formula; symmetry; case; theory; remark; result; measured
cubic gallium(III) antimonide (110) surface; -; 8.8 Å thick film; DFT (PBE); -; E_surf 0.44 J/m²; -
LaPt4In; F-43m; neutral In-on-Pt antisite, 24-atom cell; DFT (PBEsol); -; density of states within about 0.4 eV of the Fermi energy 0.479 states/eV per atom; -
SnSi4Ge2C3; Cm; -; PET-OMAD-S (machine-learned potential); -; "G_VRH 75.69 GPa; VRH Young's modulus 189.3 GPa; highest phonon frequency at q = 0 for the cell used in the calculation 768.6 cm⁻¹; SnSi4Ge5–SnSi4C5 mixing energy (Cm endmembers as reference) 228.2 meV/atom; ν_H 0.250; Vickers hardness H_V from an empirical formula 11.43 GPa"; -
wurtzite cadmium(II) selenide; P6_3mc, no. 186; -; HSEsol; -; theoretical smallest valence-to-conduction band gap at the same k-point 1.604 eV; band gap = 1.7 eV (300 K)
t-hafnium(IV) oxide (100) surface; -; 10.7 Å thick film; DFT (PBEsol); -; electron affinity χ 2.00 eV; HfO2 (phase not stated): electron affinity = 2.5 eV
GeSeSn2Te2; P3m1, no. 156; -; DFT (PBEsol); -; bulk elastic modulus 44 GPa; -
InSn (010) surface; C2/m, no. 12; 8.5 Å thick film; PET-OMat-S (machine-learned potential); -; E_surf 0.28 J/m²; -
ordered Ga0.5Al0.5N; P3m1, no. 156; substitutional Sn impurity at the Al site, sublattice concentration 1/9; DFT (PBEsol); -; "cell parameter a 3.175 angstrom; lattice constant c 5.158 angstrom; mean distance between the dopant and its 4 nearest neighbours 2.126 angstrom; change in cell volume per atom 3.061 %"; -
GaIn5Pt3 (100) surface; I-4m2, no. 119; 6.8 Å thick film; DFT (PBE); -; E_surf 0.77 J/m²; -
wurtzite boron nitride; -; neutral B self-interstitial, calculated in a cell of 48 atoms; DFT-LDA; -; theoretical E_LUMO − E_HOMO 0.240 eV; -
chromium silicon tritelluride; R-3, no. 148; ultrathin sheet, 1L nanosheet; HSE06 hybrid DFT; doubtful: the step to a band edge, which was taken from another method's bands, may not hold here; theoretical VBM–CBM gap 1.09 eV; bulk CrSiTe3 (layered rhombohedral R-3): band gap = 0.4 eV (single crystal, 300 K, UV-visible absorption)
Pb3S2Se (110) surface; I4/mmm, no. 139; 9.1 Å thick film; HSE06@PBE; -; electron affinity χ 3.46 eV; -